DFT results

With PBEsol, we obtain for Cs2GeCl6 in Fm-3m a volume of 29.5 Å3/atom. Measurements on it find a volume of 29.56 Å³/atom (diffraction).
Calculations on tetragonal Co2IrTa in P4/mmm with TPSS yield a volume of 12.9 Å3/atom.